First-principles data

Calculations on ordered PbS0.5Te0.5 (Pm) with DFT (PBE) yield a conduction-band effective mass of 0.67 m0. With DFT (PBE), we obtain for HfTaMn4 (P63/mmc) a unit cell dimension a of 4.841 Å and a cell length c of 15.97 Å. With PET-OMAD-S (machine-learned potential), we obtain for InGa2AlP4 (Pm) a mean atomic volume of 21.4 Å3/atom. With HSE06 hybrid DFT, we obtain for MnMgO2 (P3m1) a net magnetization of 1.25 Bohr magnetons per atom. Calculations on Li2TaNbO6 (Amm2) (+3% biaxial strain in the (100) plane) with DFT (PBE) yield a mean atomic volume of 15.0 Å3/atom. With GFN1-xTB (tight binding), we obtain for SnGe9 (Imm2) (+2.25% uniaxial strain along [100]) a N(E) within ~0.2 eV of EF of 0.043 states/eV per atom, a strain energy per atom of 3.086 meV atom⁻¹ and a σ_uniaxial (tensile > 0) of 1.565 GPa. With LAK, we obtain for PdTe2 (P-3m1) (at 2 GPa) a mean atomic volume of 25.8 Å3/atom. As measured, PdTe2 (P-3m1) at ambient pressure has a volume of 23.90 Å³/atom (113 K, diffraction). With vdW-DF2, we obtain for GeHf5N8 (Pm) a calculated band gap of 1.14 eV. Calculations on VMnB4 (Pmmm) (-1.2% biaxial strain in the (100) plane) with MACE-MPA-0 (machine-learned potential) yield a mean atomic volume of 7.5 Å3/atom. Calculations on ordered Cd0.5Zn0.5S (P3m1) (+2% isotropic strain within the (10-10) plane) with MACE-MPA-0 (machine-learned potential) yield a mean atomic volume of 23.6 Å3/atom. With WC, we obtain for Fe5ZnO8 (F-43m) (remark: doubtful: it includes the strain energy of another functional's geometry) a ΔEf of -1.29 eV atom⁻¹. With DFT-LDA, we obtain for MoP (molybdenum monophosphide) (P-6m2) (uniaxial [0001] strain of -1.6%) a mean atomic volume of 13.9 Å3/atom. In the lab, unstrained MoP (P-6m2) shows a volume of 14.35 Å³/atom (diffraction). With rSCAN, we obtain for a free-standing 2D crystal of Bi2Se2Te an EA of 4.64 eV. With r2SCAN meta-GGA, we obtain for InSc2YN4 (Pmm2) (-1% isotropic strain within the (001) plane) a longest In bond length in the first coordination shell of 2.421 Å and a strain perpendicular to the (001) plane of 0.560 %. Calculations on Ga5CoHf (P4/mmm) (+0.5% isotropic strain within the (001) plane) with DFT (PBE) yield a mean atomic volume of 16.4 Å3/atom. With DFT-LDA, we obtain for ZnCdSeTe (Pmm2) (+2% isotropic strain within the (001) plane) (remark: without LO-TO splitting) a highest optical phonon frequency at Γ of 191 cm-1. Calculations on CoBaF4 (Cmc21) (-0.5% isotropic strain within the (001) plane) with r2SCAN meta-GGA yield a mean atomic volume of 14.8 Å3/atom. Experimentally, unstrained CoBaF4 (Cmc21) has a volume of 15.02 Å³/atom (diffraction). With r2SCAN meta-GGA, we obtain for Cr2Nb2CN (P4mm) a mean atomic volume of 11.3 Å3/atom. With CHGNet 0.3.0 (machine-learned potential), we obtain for Ni3PtSi4 (Pm) (uniaxial [010] strain of -1.5%) a mean atomic volume of 13.0 Å3/atom. Calculations on ordered SnSe0.5Te1.5 (P3m1) with DFT (PBE) (remark: doubtful: it includes the strain energy of another functional's geometry) yield a ΔEf of -0.04 eV atom⁻¹. With DFT (PBE), we obtain for K4P3I3 (Cm) a ⟨d⟩ from the I site to its 4 NNs of 3.493 Å. Calculations on Cd2SSe (P3m1) (P3m1 order with 25% unlike pairs) with GLLB-SC yield a calculated band gap of 1.70 eV. With PET-MAD-S 1.6 (machine-learned potential), we obtain for Al3NP2 (P3m1) a mean atomic volume of 16.9 Å3/atom. With r2SCAN meta-GGA, we obtain for MnRb3F7 (P4/mbm) a maximum local spin moment of 2.820 μ_B. With PBE+D3, we obtain for Rb5PI2 (P4/mmm) (at 2 GPa) a mean atomic volume of 45.4 Å3/atom. Calculations on a free-standing 2D crystal of BiSnSbTe4 with PBE+D3(BJ) yield a valence band maximum below the vacuum level of 4.87 eV. With DFT (PBE), we obtain for Co12NdB6 (R-3m) a mean atomic volume of 10.0 Å3/atom. Calculations on Zn2CdO3 (Immm) with GLLB-SC yield a calculated band gap of 1.31 eV. With DFT (PBEsol), we obtain for dyscrasite (Ag3Sb) (Pmm2) (-0.5% isotropic strain within the (001) plane) a N(E) within ~0.2 eV of EF of 0.276 states/eV per atom and a mean in-plane normal stress in the tension-positive convention of -0.624 GPa. With DFT (PBEsol), we obtain for a free-standing 2D crystal of ordered SnS1.25Se0.75 (under an in-plane biaxial strain of +4.8%) a strain energy per atom of 42.60 meV atom⁻¹ and a mean normal membrane stress (tension positive) of 3.333 N/m. With DFT (PBE), we obtain for ilmenite-type ZnSiO3 (R-3) (remark: doubtful: it includes the strain energy of another functional's geometry) a ΔEf of -2.06 eV atom⁻¹. In experiments on ZnSiO3 (phase not stated), the formation enthalpy is -1232 kJ/mol, or -2.554 eV/atom (298 K). Calculations on ordered InP0.5Sb0.5 (P-4m2) with PBE+D3(BJ) yield a ΔEf of -0.08 eV atom⁻¹.